Al3PAs2 in P3m1, #156 was studied in DFT-LDA, where its polycrystalline shear wave velocity equals 3.586 km s⁻¹ and its Debye temperature from elastic wave velocities equals 426.8 K.

GeSi7 in Amm2 was studied in GFN1-xTB (tight binding), where its polycrystalline shear wave velocity equals 4.234 km s⁻¹ and its Debye temperature from elastic wave velocities equals 498.6 K.

HfNbCN in C2 was studied in SevenNet-l3i5 (machine-learned potential), where its polycrystalline shear wave velocity equals 3.542 km s⁻¹ and its Debye temperature from elastic wave velocities equals 517.3 K.

AlGa2InO6 in Cm, #8 was studied in DFT (PBEsol), where its polycrystalline shear wave velocity equals 3.397 km s⁻¹ and its Debye temperature from elastic wave velocities equals 507.9 K.

Within AM05, layered hexagonal aluminium nitride in P6_3/mmc, #194 is found to have a polycrystalline shear wave velocity of 5.968 km s⁻¹ and a Debye temperature from elastic wave velocities of 923.7 K. Experimentally, AlN (P63mc) has a transverse speed of sound of 6360 m/s and a Debye temperature of 1150 K (298 K).

CsCl-type thallium monoiodide was studied in DFT-LDA, where its polycrystalline shear wave velocity equals 1.198 km s⁻¹ and its Debye temperature from elastic wave velocities equals 122.8 K. Experiment gives TlI (Cmcm) a Debye temperature of 103 K (polycrystal, calorimetric, specific heat at 1.7-20 K).

Within PET-OMat-S (machine-learned potential), NbCrN2 in Imma, #74 is found to have a polycrystalline shear wave velocity of 3.555 km s⁻¹ and a Debye temperature from elastic wave velocities of 552.1 K.

Al2PCl2Br in P2/m was studied in PBE+D3(BJ), where its polycrystalline shear wave velocity equals 1.721 km s⁻¹ and its Debye temperature from elastic wave velocities equals 191.8 K.